First-principles data

Formula & Symmetry & Case & Method & Remark & Result & experiment \\
\hline
Mg4TeSe3 & P-43m & - & r²SCAN+D3(BJ) & - & electron band mass 0.25 mₑ & - \\
ordered MgS$_{0.5}$Se$_{0.5}$ & P3m1, trigonal & $\mathrm{As_{S}}$ center (site 1 of 2), 1 out of 8 & HSEsol & - & calculated largest gap near E$_F$ 1.867 eV; calculated energy separation between the highest filled and lowest empty states 0.922 eV; net spin magnetic moment per cell 1 μ_B; max. atomic spin moment m$_s$ 0.325 μ_B & - \\
Sc6Se3Te4S2 & - & sheet & HSE03 & doubtful: it includes the strain energy of another functional's geometry & enthalpy of mixing from the two-dimensional end members Sc$_2$SeTe$_2$ and Sc$_2$SeS$_2$ of the same structure type 27.23 meV atom⁻¹ & - \\
AlSc$_2$YN$_4$ & R3m, rhombohedral & - & GGA-PBE & without LO-TO splitting & highest optical phonon frequency at Γ 652 cm⁻¹ & - \\
WSiC2 & P3m1 & - & MS2 & - & density of states within about 0.4 eV of the Fermi energy 0.289 states/eV per atom & - \\
SnHfSi2O8 & P-1 & - & HSE & doubtful: it includes the strain energy of another functional's geometry & enthalpy of mixing ΔH$_{mix}$ from the C2/m end members SnSi$_3$O$_8$ and SnHf$_3$O$_8$ 53.31 meV atom⁻¹ & - \\
Mo2Si3C5 & R3m & Sb substituting for Si (site 3 of 3), 1 in 12 & r²SCAN & - & density of states within about 0.4 eV of the Fermi energy 0.325 states/eV per atom & - \\
gallium(II) sulfide & - & 2D form & HSE06@PBE & - & ionisation energy 6.80 eV & - \\
rutile VO2 & P42/mnm & Ta substituting for V, under +1.6% of biaxial strain in the (001) plane, 1 in 8 & GGA-PBEsol & - & energy of substitution -1.65 eV & - \\
β-indium monoselenide & - & 2D form, 1 ML & LDA & - & ionisation energy 6.20 eV & - \\
GaBAs$_2$ & R3m, rhombohedral & $\mathrm{Sn_{Ga}}$ center, 1 out of 7 & PET-OMAD-S+D3(BJ) (machine-learned potential) & - & energy of substitution 1.14 eV & - \\
ReW$_2$ & - & (001)-oriented film, thickness ≈ 13 Å, indexed as {110} in the underlying cubic cell, Nb substituted for the outermost W & GGA-PBEsol & - & DOS(E$_F$) 0.865 states/eV per atom & - \\
beta-H$_2$NiO$_2$ & - & 2D form, 4-layer & LDA+U & - & total magnetic moment per atom 0.40 μB/atom & - \\
Sn$_2$GeS$_3$Se$_3$ & P31m, trigonal & - & r²SCAN+D3(BJ)-ATM & - & V/N 23.9 Å³/atom & - \\
Ta$_2$PdS$_5$Se & Cm, monoclinic & - & PBE+D3(BJ) & - & formation energy -0.92 eV/atom & - \\
Cd$_2$PCl & P3m1, trigonal & (11-20) surface plane, 8.6 Å thick film & r²SCAN & - & ionisation energy 5.49 eV & - \\
tin disulfide & Pa-3, cubic & (110) surface plane, 4.5 Å thick film & GGA-PBE & - & CBM depth below vacuum 4.40 eV & SnS2 (P-3m1): electron affinity 4.16 eV (single crystal, 300 K, slight surface contamination, possible band bending, XPS and IPES) \\
MgCdSSe & R3m & (11-20) surface, 8.3 Å film & GGA-PBEsol & - & nearest-neighbor distance averaged over all atoms 2.453 Å; slab thickness d between the centres of the outermost atoms 6.738 Å; separation of the closest pair of atoms 2.380 Å & - \\
NiCoBaAs$_2$ & I-4m2, tetragonal & (100) surface plane, 8.1 Å thick film & GGA-PBE & - & nearest-neighbor distance averaged over all atoms 2.507 Å; slab thickness d between the centres of the outermost atoms 6.441 Å; separation of the closest pair of atoms 2.258 Å & - \\
ordered NiP$_{0.5}$As$_{0.5}$ & C2/m, monoclinic & (010) surface plane, 3.5 Å thick film & r²SCAN & doubtful: it includes the strain energy of another functional's geometry & specific surface energy 0.62 J/m^2 & - \\
ordered In$_{0.2}$Al$_{0.8}$Sb & Cm, monoclinic & $\mathrm{V_{Al}}^{0}$ center (site 1 of 4), simulation box of 30 atoms & GGA-PBEsol & - & calculated largest gap near E$_F$ 0.557 eV; calculated energy separation between the highest filled and lowest empty states 0.000 eV & - \\
AlB$_2$P$_3$ & P3m1, trigonal & (11-20) surface plane, 8.5 Å thick film & GGA-PBE & - & calculated E$_g$ 0.48 eV & - \\
ordered PbS$_{0.5}$Se$_{0.5}$ & P4/nmm, tetragonal & (100) surface plane, 8.5 Å thick film & LAK & - & calculated E$_g$ 1.55 eV & bulk PbS0.5Se0.5 (alloy, Fm-3m): band gap 0.33 eV (300 K) \\
magnesium germanium nitride & P3m1, trigonal & (11-20) surface plane, 6.4 Å thick film & HSE06@PBE & - & calculated lowest direct band-gap energy E$_{dir}$ 2.335 eV & MgGeN2 (Pna21): band gap 4.28 eV (film, optical transmittance) \\
zinc-blende gallium antimonide & - & - & GGA-PBE & - & V/N 30.0 Å³/atom & - \\
SnZr$_3$ & Fm-3m, cubic & $\mathrm{V_{Sn}}^{0}$ center, simulation box of 32 atoms & GGA-PBEsol & - & average displacement of first-nearest-neighbor atoms away from the defect site -0.194 Å; max. displacement of host atoms 0.194 Å & - \\
Al$_5$P$_2$As$_2$Sb & Imm2, orthorhombic & - & HSE & - & calculated E$_g$ 1.65 eV & - \\
In$_3$As$_2$Sb & P3m1, trigonal & (11-20) surface plane, 6.6 Å thick film & PBE+D3 & - & ionisation energy 4.70 eV & - \\
Al$_2$SrSi$_2$ & P-3m1, trigonal & (11-20) surface plane, 4.2 Å thick film & GGA-PBEsol & - & CBM depth below vacuum 3.42 eV & - \\
cubic boron antimonide & - & (110) surface plane, 9.2 Å thick film & r²SCAN & - & ionisation energy 4.86 eV & - \\
ordered GaSb$_{0.75}$As$_{0.25}$ & P-43m, cubic & - & GGA-PBE & - & bulk modulus B$_0$ 48 GPa & - \\
ordered Mg$_{0.5}$Zn$_{0.5}$Se & P6$_3$mc, hexagonal & - & GGA-PBEsol & - & formation energy -0.92 eV/atom & - \\